Calculated properties

CaCdH₂O₂F₂ [No. 6] was studied in HISS, where its theoretical electronic band gap equals 5.99 eV.
Within DFT (r2SCAN), CaAlGa₃O₇ [No. 1] (uniaxial strain ∥ [010]: +2%) is found to have a ΔE vs. the undeformed cell of 1.185 meV atom⁻¹ and a uniaxial stress σ (positive in tension) of 1.457 GPa.
Within r²SCAN+rVV10, Sn3O4 [P21/c] (+2% uniaxial strain along [001], other dimensions held) is found to have an average nearest-neighbor distance of 2.073 Å, a smallest first-neighbour distance of oxygen of 2.068 Å and a longest O–neighbour distance in the first coordination sphere of 2.119 Å.
Within vdW-DF2, Sc₂HfS₄ [No. 65] (remark: without LO-TO splitting) is found to have a highest phonon wavenumber at q = 0 (without LO–TO splitting) of 313 cm-1.
defect chalcopyrite HgAl₂Se₄ [No. 82] was studied in DFT (r2SCAN) (remark: doubtful: it includes the strain energy of another functional's geometry), where its formation energy per atom equals -0.83 eV atom⁻¹.
Within hybrid DFT (HSE06), tellurium [No. 152] (under an applied pressure of 1.5 GPa) is found to have a V/N of 33.0 A^3/atom. In the lab, Te (P3221) at ambient pressure shows a volume of 33.77 Å³/atom (diffraction).
Within PET-OMat-S (machine-learned potential), W5MoN6 [P-62m] (remark: without LO-TO splitting) is found to have a highest phonon wavenumber at q = 0 (without LO–TO splitting) of 582 cm-1.
Mg4GeSe5 [I4/m] (+1% biaxial strain in the (001) plane) was studied in hybrid DFT (HSE06), where its theoretical minimum vertical band gap equals 1.753 eV.